NbSi4Ti2V (Pmmm, #47)
functional: r²SCAN
a-axis lattice constant: 3.517 Å
unit-cell parameter b: 4.382 Å
lattice constant c: 7.465 Å
crystal density: 5.080 g/cm^3
average nearest-neighbour interatomic distance: 2.543 Å
min. Si–1NN distance: 2.519 Å

CO2 (Pnma), at 2 GPa
functional: HSE06+D3
a-axis lattice constant: 8.722 Å
lattice constant c: 3.572 Å
crystal density: 1.882 g/cm^3
average nearest-neighbour interatomic distance: 1.161 Å
min. C–1NN distance: 1.161 Å
largest C–ligand distance in the first coordination shell: 1.161 Å
measured: CO2 (solid, Pa-3) at ambient pressure: density 1522 kg/m³ (213 K)

SrHfPb2O6 (F-43m)
functional: HSE
a-axis lattice constant: 8.332 Å
crystal density: 8.917 g/cm^3
average nearest-neighbour interatomic distance: 2.237 Å

In4Ni2Pt (R-3m, #166)
functional: r²SCAN
a-axis lattice constant: 4.158 Å
lattice constant c: 27.05 Å
crystal density: 9.492 g/cm^3
average nearest-neighbour interatomic distance: 2.628 Å
min. Pt–1NN distance: 2.595 Å
largest Pt–ligand distance in the first coordination shell: 2.771 Å

Mn2FeCoC4 (I-4), -3.6% uniaxial strain along [001]
functional: GGA-PBEsol
a-axis lattice constant: 4.294 Å
lattice constant c: 8.156 Å
crystal density: 6.022 g/cm^3
average nearest-neighbour interatomic distance: 1.821 Å
min. Fe–1NN distance: 1.813 Å
largest Fe–ligand distance in the first coordination shell: 1.813 Å

Ge2Hf2Nb (P4/mbm, #127)
functional: r²SCAN
a-axis lattice constant: 6.928 Å
lattice constant c: 3.753 Å
crystal density: 10.97 g/cm^3
average nearest-neighbour interatomic distance: 2.637 Å

chalcopyrite AgAlSe2 (I-42d), -0.8% uniaxial strain along [110]
functional: HSE
a-axis lattice constant: 5.980 Å
lattice constant c: 11.04 Å
crystal density: 4.929 g/cm^3
average nearest-neighbour interatomic distance: 2.462 Å
min. Ag–1NN distance: 2.665 Å
largest Ag–ligand distance in the first coordination shell: 2.669 Å
measured: unstrained AgAlSe2 (I-42d): a = 5.974 Å (powder X-ray diffraction); unstrained AgAlSe2 (chalcopyrite, I-42d): density 5.07 g/cm³ (X-ray)

Ru2Co3Si10 (R-3m)
functional: r²SCAN
a-axis lattice constant: 3.752 Å
lattice constant c: 49.52 Å
crystal density: 5.444 g/cm^3
average nearest-neighbour interatomic distance: 2.291 Å
min. Co–1NN distance: 2.238 Å
largest Co–ligand distance in the first coordination shell: 2.327 Å

MoPt2 (Immm, #71), under 12 GPa
functional: r²SCAN
a-axis lattice constant: 2.721 Å
unit-cell parameter b: 3.912 Å
lattice constant c: 8.202 Å
crystal density: 18.49 g/cm^3
average nearest-neighbour interatomic distance: 2.697 Å
min. Mo–1NN distance: 2.721 Å
measured: MoPt2 (Immm): a = 2.765, b = 3.938, c = 8.296 Å (diffraction, on the paper's own axes)

LaPdCuZn (R3m), -0.5% biaxial strain in the (0001) plane
functional: r²SCAN
a-axis lattice constant: 4.337 Å
lattice constant c: 14.70 Å
crystal density: 7.787 g/cm^3
average nearest-neighbour interatomic distance: 2.662 Å
min. Pd–1NN distance: 2.578 Å
largest Pd–ligand distance in the first coordination shell: 3.128 Å

BaLuTe2F (P4/mmm)
functional: HSE
a-axis lattice constant: 5.943 Å
lattice constant c: 4.352 Å
crystal density: 6.337 g/cm^3
average nearest-neighbour interatomic distance: 2.795 Å

Fe2GeSbZr2 (I-42d, #122), spin polarization neglected
functional: r²SCAN
a-axis lattice constant: 6.018 Å
lattice constant c: 11.96 Å
crystal density: 7.492 g/cm^3
average nearest-neighbour interatomic distance: 2.564 Å